DFT results

Crystal  Functional  Unit-cell parameter a [angstrom]  Mass per unit volume [g/cm^3]  avg. NN distance r_NN [angstrom]  Mean Sr–neighbor distance (8 nearest neighbors) [angstrom]  lab value
cubic SrCl2  PBEsol  6.916  3.182  2.995  2.995  a = 6.974 Å (295 K), density = 3.09 g/cm³